Computed values

compound, symmetry, method, mean atomic volume [Å³/atom], experiment
Al3GaS4Te2, "Cm, #8", HSE06, 26.0, -
Ga5Al2As4Sb3, "R3m, #160", r²SCAN+D4, 25.1, -
Ta4SnC2P, P-6m2, HSEsol, 14.2, -
W3NbC4, Amm2, PBEsol, 10.5, -
SrFeCoSi2, "F222, #22", r²SCAN, 16.7, -
HfTiPdCu, "P4mm, #99", r²SCAN, 16.1, -
W2TiMoS8, "Pmm2, #25", rVV10, 18.8, -
RbFeO6Cl, "P312, #149", HSE06, 13.4, -
Pd4Sn, "Cmmm, #65", r²SCAN, 17.4, -
Cs3Ag2AuCl6, C2/m, PBEsol, 47.4, -
CaMgSi2Ge, "Pm, #6", r²SCAN+D3(BJ), 22.7, -
MoSi, "P4/nmm, #129", HISS, 13.6, -
IrPtCuGa, "F-43m, #216", HSEsol+SOC, 13.2, -
Mg2ScAu, "F-43m, #216", MACE-MPA-0 (machine-learned potential), 19.8, -
NbAs, "I4_1md, #109", r²SCAN, 17.6, volume = 17.39 Å³/atom (diffraction)
NbO, "Pm-3m, #221", WC, 12.3, volume = 12.44 Å³/atom (diffraction)